Calculated properties

Crystal  Space group  Case  Method  Remark  Volume [Å³/atom]  experiment
Ni$_{2}$TaPO$_{7}$  Cm  -  r²SCAN+rVV10  not the ground state  11.7  -
Gd2ScInO  P4/mmm  -  PBEsol  not the ground state; doubtful  20.3  -
ordered Sc$_{0.5}$Al$_{0.5}$N  P4/mmm  -  PBEsol  -  9.9  -
TaNiP  P6$_{3}$/mmc  -  LDA  -  12.8  -
Sn$_{3}$Si$_{4}$C$_{3}$  Cm  -  HSE06  -  16.3  -
8H-zinc monosulfide  -  -  HISS  -  19.6  volume = 19.71 Å³/atom (8-layer polytype, diffraction)
BaGaAlSe$_{4}$  P4/nbm  -  r²SCAN+D3(BJ)-ATM+SOC  -  28.7  -
EuIr$_{2}$Ge$_{2}$  I4/mmm  -  PBEsol  -  17.9  -
ditantalum pentoxide (Ta$_{2}$O$_{5}$)  Cmmm  (001) plane strained biaxially by +1%  PBEsol  -  14.1  unstrained Ta2O5 (Pmmm): volume = 12.73 Å³/atom (diffraction)
V8NiPd  Cmmm  -  PET-OMat-S (machine-learned potential)  -  13.4  -
Sc2InGaN4  Pm  -  SOGGA  -  13.6  -
Mg3Zn2Se5  I-4m2  +2% uniaxial strain along [110]  MACE-MPA-0 (machine-learned potential)  -  25.9  -
sodium tellurate(IV) (Na$_{2}$TeO$_{3}$)  P321  -  r²SCAN+D3(BJ)  -  15.0  Na2TeO3 (P21/c): volume = 14.67 Å³/atom (diffraction)
ZrGa2  P6/mmm  -  r²SCAN  -  17.7  ZrGa2 (Cmmm): volume = 17.69 Å³/atom (diffraction)
YFeSi$_{2}$  C2/m  -  HSE06  -  16.0  -
BaSr$_{2}$InO  P4/mmm  -  SCAN+rVV10  -  29.3  -
MgSc3Fe2  P4/mmm  -  PBEsol  -  17.3  -
NbAl$_{2}$C$_{2}$  R-3m  -  PET-OMAD-S (machine-learned potential)  -  11.8  -
CsTlTiCl$_{5}$Br  Imm2  -  SevenNet-0 (machine-learned potential)  -  32.6  -
In2Sc5TiAg4  I4/mmm  -  HISS  -  20.8  -
YInO$_{2}$S  P4mm  -  r²SCAN  -  17.8  -
Nb$_{2}$WTiC$_{4}$  Cm  -  SOGGA11  -  11.1  -
NbW2CN2  Cm  -  SevenNet-0 (machine-learned potential)  -  10.7  -
ordered La$_{3}$CuSi$_{0.5}$Ge$_{0.5}$Se$_{7}$  P3  uniaxial strain ∥ [1-100]: -3.6%  PET-MAD-S 1.6 (machine-learned potential)  -  25.5  -
Ta$_{3}$Ga$_{3}$B  Imm2  -  GAM  -  14.6  -
Mg$_{3}$Rh$_{3}$Ge  R-3m  -  LAK  -  16.5  -
ordered Sr$_{0.5}$Ca$_{0.5}$Mn$_{2}$Ge$_{2}$  Cmmm  -  HSEsol  -  20.2  -
LaCr$_{2}$Si$_{2}$C  P4/mmm  -  MACE-MPA-0 (machine-learned potential)  -  14.7  -
MgHf$_{3}$C$_{4}$  Pm-3m  -  HISS  -  12.4  -
Ba$_{4}$YLu$_{3}$O$_{10}$  C2  -  HSE06  -  18.0  -
HfSnSe$_{4}$  P-3m1  superlattice with 1/1 periodicity  PET-MAD-S 1.6+D3(BJ) (machine-learned potential)  -  25.8  -
PbGe$_{4}$  R3m  -  PBEsol  -  26.2  -